{"formula": "B2 KCl", "sg": "Pm-3m", "xc": "r2SCAN+D3(BJ)", "longitudinal speed of sound in a polycrystal [km/s]": 4.328, "transverse speed of sound in a polycrystal [km/s]": 2.485, "elastic Debye temperature [K]": 277.4, "measured": "KCl (Fm-3m): longitudinal speed of sound = 4.09 km/s, Debye temperature = 230 K (approximate); KCl (rock salt, Fm-3m): transverse speed of sound = 2.196 km/s (single crystal, 298 K, Hill average of single-crystal elastic constants, ultrasonic pulse)"}